First-principles data

DFT-PBEsol predicts that AlBN2 (Pmc2_1, #26) has a volume of 8.0 Å³ per atom.
PET-OMat-S (machine-learned potential) predicts that Y2ZrIr3 (P-3m1, #164) has a volume of 19.5 Å³ per atom.
DFT-HSE06 gives LiAgCdSiSe3Te (P1, #1) a volume of 26.3 Å³ per atom.
DFT-HSE06 predicts that Ca2MgSi3 (R-3m) has a volume of 20.1 Å³ per atom.
DFT-r2SCAN predicts that TiPd3Zn2 (P4/mmm, #123) has a volume of 14.4 Å³ per atom.
DFT (LDA) gives Cd4Hg2S4TeSe (P1, #1) a volume of 26.4 Å³ per atom.
r2SCAN+D3(BJ) gives Al2S2ClBr (Cm, #8) a volume of 25.0 Å³ per atom.
DFT-r2SCAN predicts that InGa2AlAs4 (R3m, #160) has a volume of 24.2 Å³ per atom.
DFT (LDA) gives Hf2ZrS4Se2 (P3m1) a volume of 21.7 Å³ per atom.
PET-OMat-S (machine-learned potential) gives NaBaBi (F-43m) a volume of 44.2 Å³ per atom. In the lab, NaBaBi (P-62m) shows a volume of 36.16 Å³/atom (diffraction).
MACE-MPA-0 (machine-learned potential) gives CsKIn2O2 (Cm) a volume of 27.6 Å³ per atom.
DFT-PBEsol gives 3R-AgInO2 (-1% uniaxial strain along [11-20]) a volume of 14.6 Å³ per atom. In the lab, unstrained AgInO2 (R-3m) shows a volume of 14.63 Å³/atom (diffraction).
PET-OMAD-S (machine-learned potential) gives In3Ga2As4Sb (R3m) a volume of 27.2 Å³ per atom.
DFT-PBEsol gives SnPbGe2 (Pmc2_1, #26) (-0.8% biaxial strain in the (001) plane) a volume of 29.6 Å³ per atom.
Tersoff (force field) predicts that GaAs (+1% biaxial strain in the (110) plane) has a volume of 22.9 Å³ per atom. Experiment gives unstrained GaAs (F-43m) a volume of 22.59 Å³/atom (diffraction).
HSEsol gives ScPt2Zn3 (Cmmm, #65) a volume of 15.9 Å³ per atom.
DFT-r2SCAN predicts that Sc2Se2Te (Immm, #71) has a volume of 27.0 Å³ per atom.
DFT-PBEsol predicts that Na2LiTlI4 (Cmmm, #65) (+0.5% biaxial strain in the (010) plane) has a volume of 33.2 Å³ per atom.
PET-MAD-S 1.6 (machine-learned potential) predicts that MgHgSnPbP4 (I-4, #82) has a volume of 26.0 Å³ per atom.
DFT (LDA) predicts that CdZn3Se3Te (Pmm2, #25) (+2.4% uniaxial strain along [010]) has a volume of 24.7 Å³ per atom.
DFT-HSE06 gives InSb-IV (Cmcm) a volume of 28.0 Å³ per atom. When InSb (F-43m) is measured, the volume is 33.98 Å³/atom (diffraction).
DFT (LDA) predicts that PbCd3Se4 (I-42m, #121) has a volume of 29.4 Å³ per atom.
r2SCAN+D3(BJ) gives ZrPtS3Te (P3m1, #156) a volume of 22.9 Å³ per atom.
DFT-PBEsol predicts that Ir10NiAg (I4/mmm, #139) has a volume of 14.0 Å³ per atom.